## Pb3GeSn2 (space group Imm2), +4.5% biaxial strain in the (010) plane
r2SCAN results
remark: doubtful
energy relative to the unstrained structure: 30.34 meV/atom

## CdTiSb2 (space group No. 156), in the CdZrSb2 lattice
PBEsol results
remark: doubtful
N(E) within ~0.2 eV of EF: 0.429 states/eV per atom

## Sr4ZrTi3O12 (space group No. 47)
rigid-ion Morse (force field) results
volume per atom: 12.7 Å³/atom

## GaAsP2Te6 (space group No. 146)
rVV10 results
volume per atom: 31.2 Å³/atom

## orthorhombic Mo2C, ε_biax = +3% in the (001) plane, all other strains zero
r2SCAN results
theoretical bandgap: 0.00 eV
lab value: unstrained Mo2C (Pbcn): band gap = 0 eV (a metal, no gap)

## TlCl (space group No. 221)
PBEsol results
volume per atom: 26.6 Å³/atom
lab value: volume = 29.68 Å³/atom (diffraction)

## Zn5Se4Te (space group I-4m2)
PBEsol results
formation energy: -0.60 eV/atom

## KHgSb (space group No. 194), -3% axial strain in the [1-100] direction
PBEsol results
length of lattice vector a: 4.712 Å
length of lattice vector c: 10.24 Å
density ρ: 5.965 g/cm^3
nearest-neighbor distance averaged over all atoms: 3.063 Å
shortest bond length from Sb to its first coordination sphere: 2.750 Å
largest Sb–ligand distance in the first coordination shell: 2.754 Å
lab value: unstrained KHgSb (P63/mmc): a = 4.78, c = 10.22 Å (powder diffraction)

## Hf3Ta3C4 (space group No. 156)
r²SCAN+rVV10 results
remark: doubtful: it includes the strain energy of another functional's geometry
formation energy: -0.66 eV/atom

## Sn2Sb2Te5 (space group No. 160)
r²SCAN+rVV10 results
volume per atom: 33.1 Å³/atom

## ordered In0.5Al0.5Sb (space group No. 115)
LDA results
length of lattice vector a: 4.427 Å
length of lattice vector c: 6.245 Å
density ρ: 5.227 g/cm^3
nearest-neighbor distance averaged over all atoms: 2.682 Å
shortest bond length from Al to its first coordination sphere: 2.654 Å
largest Al–ligand distance in the first coordination shell: 2.654 Å

## InAuO (space group No. 67)
AM05 results
remark: doubtful: it relaxed to a cell whose proportions differ from the given one's by over 8%
formation energy: -0.23 eV/atom

## Cd3ZnTe2Se2 (space group No. 35)
PBE results
harmonic mean of the directional hole effective masses: 0.137 mₑ

## ordered MnTe0.75Se0.25 (space group No. 166)
PBE results
harmonic mean of the directional hole effective masses: 0.271 mₑ
largest local spin magnetic moment μ_spin: 4.100 μB

## Zn2GeSiN4 (space group No. 7), -1.5% isotropic strain within the (010) plane
PBEsol results
length of lattice vector a: 5.033 Å
b lattice parameter: 5.397 Å
length of lattice vector c: 7.999 Å
density ρ: 5.644 g/cm^3
nearest-neighbor distance averaged over all atoms: 1.820 Å
shortest bond length from Zn to its first coordination sphere: 1.991 Å

## Sn2GeGa (space group No. 8)
PBEsol results
density ρ: 7.059 g/cm^3
nearest-neighbor distance averaged over all atoms: 2.728 Å
length of lattice vector a: 6.174 Å
b lattice parameter: 5.497 Å
length of lattice vector c: 5.965 Å
lattice angle β of the conventional cell: 118.0 °

## LaYSc2O6 (space group No. 123)
HSE06 results
theoretical bandgap: 3.99 eV

## V2WP3 (space group No. 190)
PBEsol results
volume per atom: 13.4 Å³/atom

## SnS2 (space group No. 227), +2.25% isotropic strain within the (001) plane
PET-OMat-S (machine-learned potential) results
volume per atom: 24.9 Å³/atom

## bcc Fe (space group Im-3m), +1% biaxial strain in the (001) plane
MEAM (force field) results
volume per atom: 11.8 Å³/atom
lab value: unstrained Fe (Im-3m): volume = 11.64 Å³/atom (10 K, diffraction)

## Sn2GeTe3 (space group No. 164)
PBEsol results
volume per atom: 29.1 Å³/atom

## IrZrP2 (space group P4/nmm)
PBEsol results
volume per atom: 15.6 Å³/atom

## InSe, two-dimensional (2D) nanosheet, uniaxial ΔL/L0 = -1.6% along the in-plane direction orthogonal to a shortest lattice vector
PBEsol results
electron affinity χ: 4.28 eV

## GeSi2O6 (space group No. 21)
PBE results
volume per atom: 14.8 Å³/atom

## spinel MgRh2O4 (space group No. 227)
PET-OMat-S+D3(BJ) (machine-learned potential) results
volume per atom: 11.2 Å³/atom
lab value: volume = 11.08 Å³/atom (diffraction)

## PbSnI6 (space group No. 146)
PBEsol+D3 results
theoretical bandgap: 0.67 eV

## ordered In0.5Ga0.5Se (space group No. 187)
HSE06@PBE results
theoretical bandgap: 1.06 eV

## NiAs-type CuSn (space group No. 194)
PBEsol results
formation energy: -0.07 eV/atom

## Li2AuSn (space group No. 216)
PBE results
N(E) within ~0.2 eV of EF: 0.248 states/eV per atom
mean Fermi velocity ⟨vF⟩: 10.63 10⁵ m/s

## tetragonal ZrOS (space group P4/nmm)
r2SCAN results
volume per atom: 13.8 Å³/atom
lab value: ZrOS (P213): volume = 15.40 Å³/atom (diffraction)

## YGaN2 (space group No. 156)
PET-OMat-S (machine-learned potential) results
volume per atom: 15.2 Å³/atom

## Mg2CaHgO4 (space group R3m)
PBE results
theoretical bandgap: 1.22 eV